Simulation summary

Formula, Space group, System, Functional, Result, experiment
Co3Ni, Pm-3m, pressurized to 4.5 GPa, DFT (PBEsol), magnetic moment 1.4 μ_B/atom, -
LaAg2In, Fm-3m, -, r2SCAN meta-GGA, mean atomic volume 23 A^3/atom, volume 22.90 Å³/atom (diffraction)